Calculated properties

When BiSbSe₃ (R3m) is calculated with MACE-MPA-0+D3(BJ) (machine-learned potential), the elastic constant C44 is 18.85 GPa.
When Ga₄Cu (Im3̄m) is calculated with PBEsol, the density of states within about 0.4 eV of the Fermi level is 0.391 states/eV per atom and the highest zone-centre vibration of the computed cell is 274.3 cm⁻¹.
We ran rSCAN on 4H-germanium (-4.5% biaxial strain parallel to (0001)) and found that its volume is 21.3 Å³/atom. As measured, unstrained Ge (Fd-3m) has a volume of 22.64 Å³/atom (298 K, diffraction).
When Zn₂CdSeTe₂ (Cm) (-1.2% biaxial strain parallel to (010)) is calculated with r2SCAN, the longest distance from Se to its first shell of neighbours is 2.644 Å and the strain normal to the (010) plane is 0.987 %.
We ran RPBE on LaNbO4 (Cmmm) and found that its calculated band gap is 2.09 eV. In experiments on LaNbO4 (monoclinic fergusonite, C2/c), the band gap is 4.35 eV (powder, UV-vis diffuse reflectance).
When Fe₂In₂CSe (P4mm) is calculated with PBEsol, the lattice constant a is 3.571 Å, the density is 6.910 g/cm³, the mean distance to the nearest neighbour is 2.329 Å and the shortest distance from In to its first shell of neighbours is 2.811 Å.
We ran PET-OMat-S (machine-learned potential) on Pd₂PtFe (Fm3̄m) (under 8 GPa pressure) and found that its volume is 14.4 Å³/atom.
We ran TPSS on Co3Ni3Cd2C2 (P4mm) (+1.5% biaxial strain in the (110) plane) and found that its density of states within about 0.2 eV of the Fermi level is 0.738 states/eV per atom, its spin polarisation near the Fermi level is 16.92 % and its largest spin moment on one atom is 0.967 μB.
We ran PBEsol on InFe₂O₄ (R3̄m) (-3% biaxial strain parallel to (0001)) and found that its density of states within about 0.2 eV of the Fermi level is 0.600 states/eV per atom, its spin polarisation near the Fermi level is -69.03 %, its largest spin moment on one atom is 3.742 μB, its energy relative to the unstrained cell is 21.30 meV/atom and its mean in-plane stress, positive in tension is -9.380 GPa.
When Cs2GeI6 (Fm-3m) (-3.6% uniaxial strain along [110], other dimensions held) is calculated with SevenNet-0 (machine-learned potential) (remark: without LO-TO splitting), the highest zone-center phonon is 134 cm-1.
When Au₅Sr (P6/mmm) (+0.75% uniaxial strain parallel to [0001]) is calculated with PBE, the lattice constant a is 5.675 Å, the lattice constant c is 4.716 Å, the density is 13.54 g/cm³, the mean distance to the nearest neighbour is 2.922 Å, the shortest distance from Sr to its first shell of neighbours is 3.276 Å and the longest distance from Sr to its first shell of neighbours is 3.689 Å. When unstrained Au5Sr (P6/mmm) is measured, a = 5.627, c = 4.616 Å (diffraction).
When AlIn₂PAs₂ (Imm2) is calculated with TASK, the calculated smallest direct gap is 1.770 eV.
We ran PBE on V₃In₃N₈ (Pm) and found that its volume is 15.0 Å³/atom.
When LuTaO₄ (lutetium orthotantalate) (Cmmm) is calculated with r2SCAN, the volume is 12.9 Å³/atom. In the lab, LuTaO4 (P2/c) shows a volume of 11.92 Å³/atom (diffraction).
We ran PBEsol on Al5Cl9 (R-3c) (at 6 GPa) and found that its lattice constant a is 10.97 Å, its lattice constant c is 15.67 Å, its density is 2.771 g/cm³, its mean distance to the nearest neighbour is 2.418 Å and its mean distance from the Al site to its first shell of neighbours is 2.943 Å.
We ran rigid-ion Morse (force field) on SnSiO4 (Cmmm) (+3% shear strain between [010] and [100]) and found that its energy relative to the unstrained cell is 2.998 meV/atom and its shear stress is 3.152 GPa.
When Ti₂CaBaO₆ (Amm2) is calculated with SCAN (remark: doubtful: it includes the strain energy of another functional's geometry), the formation energy is -3.46 eV/atom.
We ran PBE on a sheet of TiSe2 (+2% biaxial strain in its plane) (remark: doubtful) and found that its density of states within about 0.2 eV of the Fermi level is 0.221 states/eV per atom.
We ran LDA on AlScGaInO₆ (R3) (+1% axial strain along [0001] at fixed cross-section) (remark: doubtful) and found that its hole mass (harmonic mean over directions) is 2.096 m_e.
We ran PBEsol on TiNi₄SiO₈ (F4̄3m) (+1.6% uniaxial strain parallel to [001]) and found that its magnetic moment is 0.57 μB/atom.
When vacancy-ordered double perovskite cesium titanium(IV) chloride (under 3 GPa pressure) is calculated with PET-OMat-S+D3(BJ) (machine-learned potential), the volume is 25.9 Å³/atom. In experiments on Cs2TiCl6 (Fm-3m) at ambient pressure, the volume is 29.64 Å³/atom (diffraction).
We ran PBEsol on NaAsF₆ (sodium hexafluoroarsenate(V)) (R3̄) and found that its volume is 12.7 Å³/atom.
When AgLiMn2O4 (Pmm2) (on the lattice of NaLiMn2O4) is calculated with PBE, the largest spin moment on one atom is 3.624 μB.
When wurtzite lanthanum mononitride (P6₃mc) is calculated with PBEsol, the volume is 21.3 Å³/atom. When LaN (Fm-3m) is measured, the volume is 18.30 Å³/atom (diffraction).
We ran PBE on HgCuSBr (Pmma) (+3% biaxial strain parallel to (100), zero out-of-plane strain) (remark: doubtful) and found that its hole mass (harmonic mean over directions) is 1.104 m_e.
When Ga₆PdLa (P4/mmm) (-2.4% biaxial strain parallel to (110)) is calculated with PBE, the density of states within about 0.2 eV of the Fermi level is 0.297 states/eV per atom, the energy relative to the unstrained cell is 7.615 meV/atom and the mean in-plane stress, positive in tension is -2.430 GPa.
We ran MACE-MPA-0+D3(BJ) (machine-learned potential) on HfGeSi2O8 (C2) and found that its formation energy is -2.78 eV/atom.
We ran PBE+D3(BJ) on MoSnTeO₈ (P3m1) (remark: without LO-TO splitting) and found that its highest zone-center phonon is 984 cm-1.
We ran PBEsol on Ta₃Al₃N₈ (Pm) (-0.75% biaxial strain parallel to (001)) and found that its calculated band gap is 1.92 eV.
When TiHfCN (P4/mmm) is calculated with PET-OMAD-S (machine-learned potential) (remark: without LO-TO splitting), the highest zone-center phonon is 628 cm-1.
When MoSnS₂Se₂ (P6̄m2) (+2% biaxial strain parallel to (0001)) is calculated with LDA, the energy relative to the unstrained cell is 10.41 meV/atom and the mean in-plane stress, positive in tension is 4.097 GPa.
We ran LDA on Zn2SeTe (P3m1) and found that its volume is 25.1 Å³/atom.